B19 PtTi (#51) by BEEF-vdW (remark: without LO-TO splitting) => highest zone-center phonon 242 cm-1
ZnAgIn2Ba (#107), in the BaMg2AgZn lattice by SevenNet-l3i5 (machine-learned potential) (remark: without LO-TO splitting) => highest zone-center phonon 157 cm-1
MgSO4 (I-4), +0.5% uniaxial strain along [001] by PBEsol (remark: without LO-TO splitting) => highest zone-center phonon 1111 cm-1 [expt.: unstrained MgSO4 (Pnma): highest zone-centre phonon 1256 cm⁻¹ (powder, Raman spectroscopy)]
AlWV (#63) by HSE06 (remark: without LO-TO splitting) => highest zone-center phonon 408 cm-1
BiRb3Se4 (#217) by PET-OMAD-S (machine-learned potential) (remark: without LO-TO splitting) => highest zone-center phonon 197 cm-1
CoIrMnGe (#216), at 12 GPa by PBEsol (remark: without LO-TO splitting) => highest zone-center phonon 274 cm-1
NbRuAs (F-43m) by LDA (remark: without LO-TO splitting) => highest zone-center phonon 252 cm-1
In2PN (#156) by r²SCAN (remark: without LO-TO splitting) => highest zone-center phonon 545 cm-1
Ga3Al2N4P (Cm), -1% biaxial strain in the (010) plane by PET-OMat-S (machine-learned potential) (remark: without LO-TO splitting) => highest zone-center phonon 676 cm-1
PbSi5C6 (P-4m2) by GFN1-xTB (tight binding) (remark: without LO-TO splitting) => highest zone-center phonon 741 cm-1
HfW2TiO8 (Cmmm) by PET-OMAD-S (machine-learned potential) (remark: without LO-TO splitting) => highest zone-center phonon 781 cm-1
lutetium niobate (#125) by PBEsol (remark: without LO-TO splitting) => highest zone-center phonon 770 cm-1
BaPdGe3 (I4mm), -3% uniaxial strain along [110] by PBEsol (remark: without LO-TO splitting) => highest zone-center phonon 211 cm-1
tin disulfide (#58), in the PbS2 lattice by PET-MAD-S 1.6 (machine-learned potential) (remark: without LO-TO splitting) => highest zone-center phonon 470 cm-1 [expt.: unstrained SnS2 (P-3m1): highest zone-centre phonon 339 cm⁻¹ (single crystal, room-temperature far-infrared reflectivity)]
AuCs2I (#123) by SevenNet-l3i5 (machine-learned potential) (remark: without LO-TO splitting) => highest zone-center phonon 62 cm-1
tetragonal potassium azide, -1% uniaxial strain parallel to [100] by PBEsol (remark: without LO-TO splitting) => highest zone-center phonon 2101 cm-1 [expt.: unstrained KN3 (I4/mcm): highest zone-centre phonon 2030 cm⁻¹ (powder, IR spectroscopy)]